Computed values

compound; space group; case; theory; remark; result; expt.
CdHgBeZnS4; Cm; -; GGA-PBE; -; volume 21.5 Å³/atom; -
STeW; C2/m, No. 12; -; PBE+D3(BJ); doubtful; mean electron effective mass 0.48 m_e; -
cesium monosilicide (CsSi); Cmcm, No. 63; -; SevenNet-0 (machine-learned potential); -; volume 37.7 Å³/atom; CsSi (P-43n): volume 38.53 Å³/atom (293 K, diffraction)
CaF4Zn; Cmmm, No. 65; -; PBE0@PBE; -; theoretical band gap 8.38 eV; -
InAlPSb; P3m1; (11-20) surface, 4.3 Å film; r²SCAN; -; ionization energy 5.62 eV; -
SiGe2N4; P21/m; (010) surface, 6.0 Å film; PET-OMat-S+D3(BJ) (machine-learned potential); -; surface energy 2.41 J/m2; -
Al3InN4; Cmmm; -; GGA-PBE; -; volume 9.7 Å³/atom; -
LuPtIn; P-62m; -; GGA-PBE; -; formation energy -0.95 eV/atom; -
LiPSiZr; P4/nmm, No. 129; -; DFT-LDA; -; "lattice constant a 3.531 Å; lattice constant c 9.605 Å; density 4.359 g/cm³; mean distance to the nearest neighbour 2.517 Å; shortest distance between two atoms 2.448 Å"; -
1T-titanium(IV) telluride; P-3m1, No. 164; -; r2SCAN+D3(BJ); -; "density of states within about 0.2 eV of the Fermi level 0.419 states/eV per atom; mean Fermi velocity 4.051 10⁵ m/s"; -
BrIS2Sb2; Pmn21, No. 31; sheet, 2 ML; PBE0@PBE; doubtful: the step to a band edge, which was taken from another method's bands, may not hold here; theoretical smallest direct gap 3.061 eV; -
osmium (Os); P63/mmc, No. 194; (10-10)-oriented surface, 11.9 Å thin film; GGA-PBE; -; work function 5.10 eV; work function 5.34 eV (single crystal, (10-10) face)
HfZrN2; P4/nmm; O substituting for N (next to 1 Hf and 5 Zr), 1 in 16; GGA-PBE; -; density of states within about 0.4 eV of the Fermi level 0.305 states/eV per atom; -
AlInS3; R3c, No. 161; -; PBEsol+D3(BJ); -; "theoretical widest gap near the Fermi level 1.439 eV; theoretical gap between filled and empty levels 1.439 eV"; -
FeCo4; I4/mmm; (110) surface, 3.5 Å film; revPBE; -; "density of states within about 0.2 eV of the Fermi level 1.180 states/eV per atom; spin polarisation near the Fermi level -74.92 %; largest spin moment on one atom 2.994 μB"; -
Ga4InPSb4; Cm, No. 8; -; GGA-PBEsol; -; lowest optical phonon at the zone centre (negative if imaginary) 34.74 cm⁻¹; -
tungsten disulphide (WS2); -; sheet, at an in-plane biaxial strain of +1.2%; r²SCAN; -; electron affinity 4.03 eV; -
Hf3Se7TeZr; -; sheet; GGA-PBE; doubtful: it includes the strain energy of another functional's geometry; formation energy -1.28 eV/atom; -
BrMg2P; R3m, No. 160; -; GGA-PBE; -; "lattice constant a 4.280 Å; lattice constant c 21.46 Å"; -
zinc(II) oxide (ZnO); -; (10-10)-oriented surface, 5.7 Å thin film; HSE06@PBE; -; theoretical band gap 2.96 eV; bulk ZnO (wurtzite, P63mc): band gap 3.37 eV (bulk)
β-gallia; -; (100)-oriented surface, 6.0 Å thin film; SevenNet-0 (machine-learned potential); -; surface energy 0.42 J/m2; -
LiAlSe2; R-3m; neutral Al vacancy, 28-atom cell, from the pure elements; MS2; doubtful: it includes the strain energy of another functional's geometry; formation energy 4.96 eV; -
B2CoNi; Amm2, No. 38; -; GGA-PBEsol; doubtful: the average over energy may be far from the value at the Fermi level itself, and can even change the other way; density of states within about 0.4 eV of the Fermi level 0.474 states/eV per atom; -
MoSSe; P-3m1; N substituting for Se, under -3% of biaxial strain in the (0001) plane (on the ordered crystal's own axes), 25% N; DFT-LDA; -; theoretical gap between filled and empty levels 0.000 eV; -